We ran PET-OMat-S (machine-learned potential) on B1 gallium mononitride (remark: doubtful: it includes the strain energy of another functional's geometry) and found that its ΔEf is -0.04 eV per atom. Measurements on GaN (P63mc) find a formation enthalpy of -100 kJ/mol.

When ScBi2FeO6 [No. 146] is calculated with PBEsol+U, the hole effective mass (harmonic mean over directions) is 1.375 mₑ and the highest spin magnetic moment among all atomic sites is 4.194 μ_B.

When YInGaN3 [No. 12] (under an applied pressure of 3 GPa) is calculated with GGA-PBEsol, the volume is 12.1 Å^3/atom.

When YGaAlN3 [No. 8] (under uniaxial strain of +3% in the [100] direction, other dimensions fixed) is calculated with GGA-PBEsol, the effective mass of electrons is 0.70 mₑ.

We ran LDA on a 2D form of GeAs2STe3 and found that its ΔEf is -0.06 eV per atom.

When vacancy-ordered double perovskite Cs2SnCl6 [Fm-3m] is calculated with GGA-PBE (remark: doubtful), the hole effective mass (harmonic mean over directions) is 2.283 mₑ.

We ran LAK on a sheet of Sc2Pb2S5 and found that its EA is 5.49 eV.

We ran GGA-PBE on Co2PdPtCu4 [No. 99] (under an applied pressure of 10 GPa) and found that its volume is 12.1 Å^3/atom.

We ran GGA-PBEsol on palladium(II) selenate [No. 15] (strained +1.2% in shear between [100] and [010]) (remark: doubtful) and found that its effective mass of electrons is 1.73 mₑ.

When TiMo3N4 [P2/m] (on the lattice of HfMo3N4) is calculated with GGA-PBE, the ⟨dNN⟩ is 2.199 Å and the average Ti-site bond length (6 nearest neighbors) is 2.193 Å.

We ran GFN1-xTB (tight binding) on 2H-germanium (under biaxial strain of +1.5% in the (0001) plane, other dimensions fixed) (remark: without LO-TO splitting) and found that its highest optical phonon frequency at Γ is 220 1/cm. Experiment gives unstrained Ge (4-layer polytype, P63/mmc) a highest zone-centre phonon of 299 cm⁻¹ (powder, Raman).

When Ga3N2P [No. 156] ((0001)-plane biaxial strain: +1.2%) is calculated with r²SCAN, the density of states within about 0.4 eV of the Fermi energy is 0.037 states/eV per atom, the energy relative to the unstrained structure is 3.570 meV/atom and the ⟨σ∥⟩ (tension positive) is 3.374 GPa.

When Ni2Zn2PAs [No. 99] is calculated with GGA-PBEsol, the calculated electronic band gap is 0.00 eV.

We ran GGA-PBEsol on ordered Ge0.6Si0.4 [No. 160] ((100)-plane biaxial strain: +1.5%) and found that its volume is 22.3 Å^3/atom.

We ran LDA on SiC7 [No. 215] and found that its calculated smallest direct gap is 2.848 eV.

We ran GGA-PBEsol on Al3SbAs2 [No. 156] and found that its volume is 24.9 Å^3/atom.

We ran PBE+D3(BJ) on MoSTe [R3m] (at 2 GPa) and found that its unit-cell parameter a is 3.303 Å, its c-axis lattice parameter is 18.57 Å, its density ρ is 7.259 g/cm3, its ⟨dNN⟩ is 2.507 Å, its distance from sulfur to the closest atom in its first coordination shell is 2.407 Å and its maximum first-shell bond length around sulfur is 2.407 Å.

We ran GGA-PBEsol on a 2D form of germanium(II) sulfide (uniaxially strained in-plane by +1.6%, normal to a shortest lattice vector) and found that its ionization potential (IP) is 4.61 eV.

When FeMnSSe [No. 160] ((10-10)-plane biaxial strain: +1.2%) is calculated with GGA-PBEsol (remark: doubtful), the density of states within about 0.2 eV of the Fermi energy is 0.481 states/eV per atom and the spin polarization near the Fermi level is 50.74 %.

We ran PET-OMat-S (machine-learned potential) on Ti2MnRh [No. 123] and found that its volume is 14.0 Å^3/atom.

When InSc3O6 [No. 8] ((010)-plane biaxial strain: +1.2%) is calculated with GGA-PBEsol, the calculated smallest direct gap is 3.421 eV.

When SC16 aluminium arsenide is calculated with GFN1-xTB (tight binding), the empirically estimated Vickers hardness is 5.365 GPa, the aggregate compressional wave velocity VP is 5.119 km s⁻¹, the transverse sound velocity vt of the polycrystalline aggregate is 2.854 km s⁻¹ and the Debye temperature from elastic constants is 352.1 K. In the lab, AlAs (F-43m) shows a longitudinal speed of sound of 5.7 km/s (approximate, derived from GaAs/AlAs superlattice line frequencies with elastic model, along growth axis, Raman folded acoustic phonons). In the lab, AlAs (cubic, F-43m) shows a Debye temperature of 417 K (300 K). In the lab, AlAs (zincblende, F-43m) shows a Vickers hardness of 5 GPa.

We ran MACE-MPA-0 (machine-learned potential) on TiMoRu3Co3 [No. 99] and found that its K0 is 228 GPa.

When Na2TaNbO6 [R3] is calculated with GGA-PBE, the calculated electronic band gap is 2.66 eV.